Experimentally, Co3S4 (Fd-3m) has a volume of 14.91 Å³/atom (diffraction). With DFT-PBE, we obtain for Co<sub>3</sub>S<sub>4</sub> (cobalt(II,III) sulfide) [No. 227] an atomic volume of 14.3 Å³/atom.
Calculations on Nb<sub>2</sub>Al<sub>3</sub>C<sub>4</sub> [No. 194] with DFT (r2SCAN) yield a heat of formation of -0.43 eV per atom.
Calculations on Gd<sub>2</sub>O<sub>2</sub>Te (gadolinium oxytelluride) [No. 139] with DFT (r2SCAN) yield a computed E<sub>gap</sub> of 1.43 eV.
Calculations on ordered Ta<sub>0.5</sub>Nb<sub>0.5</sub>C [No. 166] with MACE-MPA-0 (machine-learned potential) yield an atomic volume of 11.3 Å³/atom.
With DFT-PBE, we obtain for ordered Ga<sub>0.5</sub>Al<sub>0.5</sub>Sb [No. 160] (+3.38% shear strain between [1-100] and [11-20]) (remark: without LO-TO splitting) a highest Γ-point phonon frequency of 312 cm⁻¹.
Calculations on WMo<sub>2</sub>VTe<sub>8</sub> [No. 6] (+1.2% biaxial strain in the (001) plane) with r2SCAN+rVV10 yield a density of states within about 0.4 eV of the Fermi energy of 0.365 states/eV per atom, a ΔE vs. the undeformed cell of 3.146 meV per atom and an avg. in-plane stress (+ = tension) of 1.728 GPa.
Calculations on Co<sub>2</sub>PdNi<sub>2</sub> [No. 166] with SevenNet-l3i5 (machine-learned potential) yield a bulk modulus of 191 GPa.
Calculations on SnCdSe2 [P4/mmm] with DFT (r2SCAN) yield an atomic volume of 25.0 Å³/atom.